Simulation summary

MgTi2Ir2Sn2 in #122 was studied in DFT-HSE06, where its calculated bandgap equals 1.56 eV.

Pb2MgO5 in #63 was studied in DFT-HSE06, where its calculated bandgap equals 1.55 eV.

Within GW (G0W0 from r2SCAN), SnF3 in #225 (start: r²SCAN) is found to have a calculated bandgap of 5.94 eV.

Within DFT-r2SCAN, Li4(BH4)Cl3 in #185 is found to have a calculated bandgap of 6.84 eV.

Within G0W0 with spin-orbit coupling, SrHgGeSe4 in #40 is found to have a calculated bandgap of 2.30 eV. As measured, SrHgGeSe4 (Ama2) has a band gap of 2.42 eV (powder).

cubic trisodium bismuthide was studied in DFT-HSE06, where its calculated bandgap equals 0.18 eV. Experiment gives Na3Bi (P63/mmc) a band gap of 0.3 eV (film, 2 layers, 5 K, scanning tunnelling spectroscopy).

Within DFT-HSE06, LiYCu4Te4 in #10 is found to have a calculated bandgap of 0.97 eV.

K2SeBr6 (potassium hexabromoselenate(IV)) in #225 was studied in DFT-HSE06, where its calculated bandgap equals 2.46 eV.

rock-salt SrTe in Fm-3m was studied in DFT-HSE06, where its calculated bandgap equals 2.49 eV. In the lab, SrTe (Fm-3m) shows a smallest direct gap of 3.6 eV (optical spectroscopy).

Rb4Ta3SbO12 in R3m was studied in DFT-HSE06, where its calculated bandgap equals 4.04 eV.

Within DD-RSH-CAM with spin-orbit coupling, CsSb(OH)4 in #5 is found to have a calculated bandgap of 6.07 eV.

Within r2SCAN+D4, ScPS4 (scandium thiophosphate) in #125 is found to have a calculated bandgap of 1.25 eV.

KNa3H4 in Pm-3m was studied in HSE06+D3, where its calculated bandgap equals 4.01 eV.

Within DFT-HSE06, ordered Cs0.4Li0.6Br in #12 is found to have a calculated bandgap of 5.70 eV.

calcite-type FeBO3 in R-3c was studied in r2SCAN+U, where its calculated bandgap equals 2.63 eV.

Within G0W0 with spin-orbit coupling, Rb2Hg3Se4 in Cm is found to have a calculated bandgap of 1.60 eV.